MnFe2Ni3 [P2/m, #10]; r²SCAN; computed electronic band gap: 0.00 eV
CuO [P42/mmc, #131], +2% [110] uniaxial strain, lateral dimensions fixed; AM05; wavenumber of the lowest-lying optical phonon at the Brillouin zone centre (negative if imaginary): 160.5 cm-1
SnSSe [P3m1, #156]; PBE+D3(BJ); ΔH_f: -0.45 eV/atom
Mg2PCl [R3m, #160]; PBE+D3(BJ); wavenumber of the lowest-lying optical phonon at the Brillouin zone centre (negative if imaginary): 69.35 cm-1
SnZnO2 [P4mm, #99]; r²SCAN; CBM effective mass: 0.52 m₀
InAlN2 [P3m1], -0.5% uniaxial strain along [0001]; GW (G₀W₀@PBE); computed electronic band gap: 1.95 eV [experimental value: Al0.5In0.5N (alloy, wurtzite, P63mc): optical gap = 2.56 eV (film, sputtered on sapphire, degenerate n-type 10^20-10^21 cm-3, Burstein-Moss shifted)]
β-InSe [P63/mmc, #194]; r2SCAN+D3(BJ) (remark: doubtful: it includes the strain energy of another functional's geometry); ΔH_f: -0.66 eV/atom [experimental value: InSe (phase not stated): formation enthalpy = -28 kcal/mol, or -0.607 eV/atom (298 K)]
Li2IrO3 [C2/m, #12], +3% uniaxial deformation along [001]; GGA-PBEsol; lattice parameter along the a axis: 9.746 Å; b lattice parameter: 5.955 Å; lattice parameter c: 5.412 Å; crystal density: 5.464 g/cc; mean distance to the closest neighbouring atom: 1.872 Å; distance from oxygen to the closest atom in its first coordination shell: 1.791 Å
Ge2CO2, atomically thin sheet, biaxially strained in plane by +1.5%; PBE0@PBE; computed E_g^dir: 3.816 eV
BiScO3 [P4mm, #99], at a pressure of 2 GPa; rev-vdW-DF2; lattice parameter along the a axis: 3.829 Å; lattice parameter c: 4.830 Å; crystal density: 7.081 g/cc; mean distance to the closest neighbouring atom: 2.062 Å; average Sc-site bond length (5 nearest neighbors): 2.028 Å
ordered Ba0.5Sr0.5ZrO3 [Pmm2, #25]; r²SCAN; cell volume per atom: 14.6 A^3/atom
Co2Cu3 [R-3m, #166]; EAM (force field); C44: 48.33 GPa; polycrystalline Poisson's ratio ν (Hill average): 0.312; longitudinal acoustic velocity (polycrystalline average): 4.888 km/s; polycrystalline shear wave velocity: 2.555 km/s; Θ_D (elastic): 376.6 K
Sc2V2PtCu [P4/mmm, #123], at a pressure of 8 GPa; optB88-vdW; density of states within about 0.2 eV of the Fermi energy: 0.904 states/eV per atom
NaAg4Sb2 [R-3m], +1.5% uniaxial strain along [1-100]; GGA-PBEsol; cell volume per atom: 21.9 A^3/atom
SrTiO3 [Amm2]; B3LYP; computed E_g^dir: 4.356 eV [experimental value: SrTiO3 (perovskite, Pm-3m): smallest direct gap = 3.75 eV (ellipsometry)]
Ru2CoPdSi8 [R3m]; PET-OMat-S (machine-learned potential); G_H: 37.54 GPa; E_VRH: 104.1 GPa; C11: 193.4 GPa; C12: 125.8 GPa; C13: 131.4 GPa; C33: 209.4 GPa
InBP2 [P-4m2, #115], biaxial ε_∥ = +3%, (001) plane; GW (G₀W₀@PBE); computed E_g^dir: 0.926 eV
ordered W0.5Mo0.5O3, atomically thin sheet, biaxially strained in plane by -1.6%; GGA-PBEsol (remark: doubtful); strain energy: 9.200 meV/atom
Li2Mn3SeO8 [R-3m, #166]; PBE+U; maximum site-projected spin moment: 4.140 Bohr magnetons
Ti2CS2 [I4/mmm, #139], shear strain of +3.38% between the [110] and [001] directions; r2SCAN+rVV10; density of states within about 0.2 eV of the Fermi energy: 0.239 states/eV per atom; strain energy: 0.865 meV/atom; tangential stress: 0.465 GPa
CaF2-type NiSi2; GGA-PBEsol (remark: without LO-TO splitting); highest Γ-point phonon frequency: 330 cm-1
AgAuPdSn [Pm, #6], using the AgCuPdSn cell parameters; r2SCAN+rVV10; density of states within about 0.2 eV of the Fermi energy: 0.326 states/eV per atom
Eu2Ir3Pb5 [Cmc21, #36]; PBE+U; net magnetization: 1.42 μB per atom
Sr3MgHF7 [Amm2, #38]; HSE06@PBE; computed electronic band gap: 5.49 eV